Simulation summary

La3Ni2IrAl3 (P-62m), (10-10) surface, no spin / r²SCAN / surface energy per unit area 1.2 J/m2
hafnium tin carbide MAX phase / r²SCAN / mass density 11.69 g cm⁻³ / decomposition energy (negative if stable) -24 meV per atom / cohesive energy Ec 6.73 eV per atom / density of states at the Fermi energy 0.37 per eV per atom [lab value: density 11.8 g/cm³ (theoretical density from lattice parameters)]
GaAs, doped with 10^19.9 cm⁻³ Zn, grown at 900 °C with anion share 0.65 and 10^−1 bar of hydrogen, annealed at 400 °C / VASP (PBEsol with hybrid band edges) / log₁₀ of the hole density in cm⁻³ 19.89 / acceptor ionization energy EA 0.0223 eV / solid solubility as log10(atoms/cm³) 20.34 / dopant chemical potential relative to saturation -0.173 eV
BaUO4 (P21/c), (100) surface / r²SCAN+rVV10 (remark: may be polar) / surface energy per unit area 2.4 J/m2
silver tantalate (R-3c) / r²SCAN / magnetization M 0.0 μB per atom
beta′-AuZn / r²SCAN / magnetization M 0.0 μB per atom
PbMgI4 (P2/m), (100) surface / r²SCAN+rVV10 / surface energy per unit area 0.1 J/m2
GaAlO3 (R3c) / r²SCAN / magnetization M 0.0 μB per atom
B2 MgAu (Pm-3m), (110) surface / r²SCAN / E_vac − EF 4.1 eV
Y3CuAg2In3 (P-62m) / r²SCAN / mass density 7.35 g cm⁻³ / decomposition energy (negative if stable) -7 meV per atom / cohesive energy Ec 3.76 eV per atom / density of states at the Fermi energy 0.40 per eV per atom
Pt(111) (ε = +2%, T = 140 °C, p = 100 Pa) / our DFT code (PBE) / min. ΔEex with the 2nd layer 0.00 eV / activation energy for OH + H 0.28 eV / base-10 logarithm of the cleaning time in seconds 0.40
Mg- and Cl-doped CuGaSe2 (N_Mg = 10^19 cm⁻³, N_Cl = 10^18.8 cm⁻³, T_growth = 400 °C, anion share = 0.4, Cu share = 0.1) / VASP (PBEsol) / dopant chemical potential relative to saturation 0.672 eV
SrPtSi (P213) / r²SCAN / magnetization M 0.0 μB per atom
TlAlO2 (Ima2) / HSE06 / theoretical energy gap 3.7 eV
hafnium orthosilicate (I41/amd) / r²SCAN / mass density 6.95 g cm⁻³ / decomposition energy (negative if stable) -40 meV per atom / cohesive energy Ec 7.18 eV per atom [lab value: density 6.97 g/cm³ (zircon type (hafnon), synthetic)]
monoclinic lithium metavanadate / HSE06 / theoretical energy gap 4.7 eV [lab value: band gap 3.1 eV (powder, 295 K, diffuse reflectance)]
ordered Mg1.5Hg0.5Pd (P4/mmm) / r²SCAN / volume per atom 17 Å³/atom
B1 indium(III) nitride, (100) surface / r²SCAN+rVV10 / E_vac − EF 4.3 eV
La2Rh3Ga (R-3m) / r²SCAN / magnetization M 0.0 μB per atom
Rb2PbF6 (P-3m1) / r²SCAN / ΔHf -2.6 eV per atom
LaNiF7 (P21) / r²SCAN+U / volume per atom 14 Å³/atom
Cs2NaAlCl6 (Fm-3m) / r²SCAN+rVV10 / magnetization M 0.0 μB per atom
complex of yttrium and an adjacent fourfold-coordinated vacancy in HfO2 with Δμ(O) set to −4.1 eV / VASP (PBEsol, Makov-Payne) / relaxation energy (1st e⁻) 1.04 eV / vertical trap depth of the first electron 2.70 eV
BaGaSnH (P3m1) / HSE06 / theoretical energy gap 0.9 eV
Cs3LuAs2 (Immm) / HSE06 / theoretical minimum vertical gap between the valence and conduction bands 0.83 eV
MoS2: monolayer MoS2 with 2 C and 1 O added, and 2 S removed, structure b9b955 / our DFT code (PBEsol) / E − E_start 1.67 eV
CdI2-type vanadium diiodide / r²SCAN+rVV10 / exfoliation energy (E_exf) 13.6 meV Å⁻²
SrCu (P63/mmc) / r²SCAN / ΔHf -0.1 eV per atom
Co2VSi (Fm-3m) / r²SCAN / magnetization M 0.8 μB per atom
Au3Pd/Pd(111) at 100 °C / VASP (RPBE) / center of the d band -2.94 eV / min. ΔEex with the 2nd layer 0.22 eV / C-O stretch freq. (CO, top site) 2071 cm^-1 / desorption T 280 K
Th7Ni3 (P63mc) / GGA-PBE / volume per atom 26 Å³/atom [lab value: volume 26.23 Å³/atom (diffraction)]
niobium-doped WSe2 with a dopant concentration of 10^20.35 cm⁻³, annealed at 675 °C after growth at 800 °C, an anion share of 0.6 and a hydrogen partial pressure of 10^−4 bar / VASP (PBEsol with hybrid band edges) / log₁₀ of the hole density in cm⁻³ 20.35 / acceptor ionization energy EA 0.139 eV / solid solubility as log10(atoms/cm³) 20.59 / dopant chemical potential relative to saturation -0.116 eV